Compound	Symmetry	System	expt.	Functional	Average volume per atom [Å^3/atom]
α-cristobalite O$_2$Si	#92	uniaxially strained by +3% along [001]	unstrained O2Si (P41212): volume 14.35 Å³/atom (diffraction)	r2SCAN-L	14